## Y2RuAg2 (I4/mmm)
r²SCAN results
atomic volume: 21 Å3/atom

## Li3BaSb2 (C2/m)
r2SCAN+rVV10 results
atomic volume: 26 Å3/atom

## AlAmTeO6 (P-31c)
r²SCAN results
atomic volume: 13 Å3/atom

## Cs2Bi2PaS6 (C2/m)
r2SCAN+rVV10 results
atomic volume: 32 Å3/atom

## Pd4Ag2Au5 (P-1)
r²SCAN results
atomic volume: 16 Å3/atom

## LaRhIrSnP (P4/nmm)
r²SCAN results
atomic volume: 19 Å3/atom

## Fr2Al2As2O7 (Imm2)
r²SCAN results
atomic volume: 19 Å3/atom

## SbO2(OH) (Fdd2)
r²SCAN results
atomic volume: 14 Å3/atom

## Y2Cu3Zn4 (Fmmm)
r²SCAN results
atomic volume: 17 Å3/atom

## CsTl2WBr8 (P2/m)
r2SCAN+U+rVV10 results
atomic volume: 34 Å3/atom

## Sc5Zr (Cm)
r²SCAN results
atomic volume: 25 Å3/atom

## GaCr4Te8 (F-43m)
r2SCAN+rVV10 results
atomic volume: 27 Å3/atom

## Rb4La3USe8 (R-3m)
r2SCAN+rVV10 results
atomic volume: 33 Å3/atom

## LaAg3Ti4O12 (Im-3)
r²SCAN results
atomic volume: 11 Å3/atom

## Fr3Ru2O8 (R-3m)
r²SCAN results
atomic volume: 22 Å3/atom

## PrH2Cl (R-3m)
r2SCAN+rVV10 results
atomic volume: 17 Å3/atom

## Ru2SiB2 (I4/mmm)
r²SCAN results
atomic volume: 10 Å3/atom

## La2RhSn6 (Amm2)
r²SCAN results
atomic volume: 27 Å3/atom

## Hf2I3Br3 (P-62m)
r2SCAN+rVV10 results
atomic volume: 35 Å3/atom

## titanium diarsenide (Pnnm)
r²SCAN results
atomic volume: 17 Å3/atom

## Sc2V4Zn3C3 (C2/c)
r²SCAN results
atomic volume: 13 Å3/atom

## Pu(NO2)3 (R3m)
r²SCAN results
atomic volume: 13 Å3/atom

## V2Rh9Cu (P4/mmm)
r²SCAN results
atomic volume: 13 Å3/atom

## NiMn2SnO6 (P1)
r2SCAN+U results
atomic volume: 11 Å3/atom

## CuFeCrS4 (P4122)
r²SCAN results
atomic volume: 16 Å3/atom

## Cr2O3 (R-3c)
r2SCAN+U results
atomic volume: 10 Å3/atom
lab value: volume = 9.66 Å³/atom (diffraction)

## NiCo5Se12 (C2/m)
r2SCAN+rVV10 results
atomic volume: 18 Å3/atom

## Cs2Mg5Sn3 (I4/mmm)
r²SCAN results
atomic volume: 32 Å3/atom

## Li2InAlTe4 (I-4)
r2SCAN+rVV10 results
atomic volume: 31 Å3/atom

## Ir3CuGa4 (I4/mmm)
r²SCAN results
atomic volume: 14 Å3/atom

## C6H12O6 (P21)
r2SCAN+rVV10 results
atomic volume: 7 Å3/atom
lab value: volume = 7.78 Å³/atom (293 K, diffraction)

## Mg3Cd(CO3)4 (R32)
r²SCAN results
atomic volume: 10 Å3/atom